Formula & Space group & Case & Functional & Remark & Result & experimental value \\
\hline
ordered Mg0.5Cd0.5S0.5Se0.5 & Pmm2, No. 25 & biaxial ε∥ = -3%, (001) plane & PBEsol & - & elastic strain energy 6.862 meV atom⁻¹; avg. in-plane stress (+ = tension) -1.492 GPa & - \\
ordered AlAs0.5P0.5 & P-4m2, No. 115 & - & PBEsol & without LO-TO splitting & highest phonon wavenumber at q = 0 (without LO–TO splitting) 413 cm^-1 & - \\
titanium monosilicide & Cmmm, No. 65 & biaxial ε∥ = +1.5%, (001) plane & LDA & - & mean atomic volume 14 Å³/atom & - \\
monoclinic hafnium dioxide & - & biaxial ε∥ = -2%, (001) plane & HSE06@PBE & - & calculated minimum direct band gap 6.048 eV & unstrained HfO2 (monoclinic, P21/c): smallest direct gap 5.61 eV (powder, 300 K, diffuse reflectance) \\
LiInCl2 & P4/mmm, No. 123 & - & HSE06 & - & calculated bandgap 2.3 eV & - \\
YTaReZn & F-43m, No. 216 & keeping the ScTaReZn lattice & r2SCAN & - & near-Fermi-level density of states (DOS, window half-width ≈ 0.2 eV) 0.628 states/eV per atom; mean Fermi speed 3.787 10⁵ m/s & - \\
LaGaB2O6 & R3 & - & MACE-MPA-0+D3(BJ) (machine-learned potential) & - & B0 102 GPa & - \\
GeSi3O8 & Pmm2 & - & PBEsol & - & density ρ 4.785 g cm⁻³; average nearest-neighbor distance ⟨dNN⟩ 1.779 Å; a-axis lattice constant 6.014 Å; b-axis lattice constant 6.017 Å; unit-cell edge length c 5.464 Å & - \\
Zn3SSeTe & P3m1, No. 156 & - & HSE06 & - & calculated minimum direct band gap 1.316 eV & - \\
LaHfNO2 & Pmma & at 12 GPa & r2SCAN & - & a-axis lattice constant 5.811 Å; b-axis lattice constant 3.899 Å; unit-cell edge length c 5.838 Å; density ρ 9.124 g cm⁻³; average nearest-neighbor distance ⟨dNN⟩ 2.114 Å; minimum first-shell coordination distance d_min of O 1.996 Å & - \\
PbGe & P63mc, No. 186 & pressurized to 4.5 GPa & r2SCAN & - & mean atomic volume 29 Å³/atom & - \\
CoAsP & P21 & -1.2% biaxial strain in the (001) plane & PBE & - & mean atomic volume 14 Å³/atom & - \\
CrTaN2 & P4/mmm, No. 123 & without spin polarization & LDA & - & mean atomic volume 9 Å³/atom & - \\
In3GaP3As & R3m & -1% biaxial strain in the (0001) plane & MACE-MPA-0+D3(BJ) (machine-learned potential) & - & mean atomic volume 25 Å³/atom & - \\
InBAsSb & R3m & - & LDA & - & ΔHf 0.1 eV atom⁻¹ & - \\
ordered VTa0.5Nb0.5O4 & Imm2, No. 44 & without spin polarization & PBEsol & - & mean atomic volume 11 Å³/atom & - \\
ordered HfSe0.25S1.75 & - & isolated sheet & HSE06@PBE & - & calculated minimum direct band gap 1.899 eV & - \\
Nb3CB2 & Amm2, No. 38 & - & PET-OMAD-S (machine-learned potential) & - & mean atomic volume 12 Å³/atom & - \\
In2BSb3 & P-3m1, No. 164 & - & r²SCAN+SOC & - & near-Fermi-level density of states (DOS, window half-width ≈ 0.2 eV) 0.426 states/eV per atom & - \\
ordered In0.25Sc0.75N & P4/mmm, No. 123 & keeping the YSc3N4 lattice & PET-OMat-S (machine-learned potential) & - & B0 157 GPa & - \\
B20 ruthenium monosilicide & - & - & PBE & without LO-TO splitting & highest phonon wavenumber at q = 0 (without LO–TO splitting) 434 cm^-1 & - \\
NaAgAs & P63/mmc, No. 194 & - & WC & without LO-TO splitting & highest phonon wavenumber at q = 0 (without LO–TO splitting) 242 cm^-1 & - \\
NbH5 & I4/m, No. 87 & - & optB88-vdW & - & near-Fermi-level density of states (DOS, window half-width ≈ 0.2 eV) 0.309 states/eV per atom & - \\
ThOs2B2 & Fddd, No. 70 & biaxial ε∥ = +1.5%, (010) plane & r2SCAN & without LO-TO splitting & highest phonon wavenumber at q = 0 (without LO–TO splitting) 765 cm^-1 & - \\
ordered ScGa0.5Al0.5Se3 & R3, No. 146 & - & MACE-MPA-0 (machine-learned potential) & - & ΔHf -1.1 eV atom⁻¹ & - \\
ordered Zr0.5Ti0.5S2 & P-4m2, No. 115 & - & PBEsol & - & mean atomic volume 19 Å³/atom & - \\
antiferrodistortive strontium titanium oxide & - & uniaxial strain ∥ [001]: +1.5% & PBEsol & doubtful & mh* (harmonic average over directions) 1.597 m_e & - \\
ordered Na0.5Li0.5S & P3m1, No. 156 & - & WC & - & electron effective mass m* 0.50 m_e & - \\
Fe3Ni4Hg & Pmmm & -0.8% biaxial strain in the (001) plane & PET-OMat-S (machine-learned potential) & - & elastic strain energy 0.871 meV atom⁻¹; avg. in-plane stress (+ = tension) -1.426 GPa & - \\
Ba3Ti2O7 & Fmm2, No. 42 & - & AM05 & - & ΔHf -3.2 eV atom⁻¹ & - \\
Bi5SbSe2Te7 & P3m1, No. 156 & - & GFN1-xTB (tight binding) & without LO-TO splitting & highest phonon wavenumber at q = 0 (without LO–TO splitting) 220 cm^-1 & - \\
arsenic(V) fluoride & I4/m, No. 87 & pressurized to 1.5 GPa & PBE+D3(BJ) & - & calculated minimum direct band gap 3.842 eV & - \\